## NbIr intermetallic [Pmma], Au on the Nb site (site 2 of 2), 1 in every 12 substituted
LDA results
average DOS within approximately ±0.4 eV of the Fermi level: 0.776 states/eV per atom

## SrCr2As2 [I4/mmm]
r2SCAN+rVV10 results
remark: not the ground state
average DOS within approximately ±0.4 eV of the Fermi level: 0.567 states/eV per atom
spin polarisation near the Fermi level: -12.55 %
maximum local spin moment: 2.859 μ_B
experiment: ordered moment = 1.9 μB (polycrystal, for Cr, 12 K, neutron powder diffraction)